First-principles data

Crystal  Space group  Method  Volume per atom [A^3/atom]  measured
α-NiS  P63/mmc  GGA-PBE  13  volume 13.71 Å³/atom (300 K, diffraction)
cesium tin(IV) iodide double perovskite  -  PBE+D3  44  volume 43.67 Å³/atom (293 K, diffraction)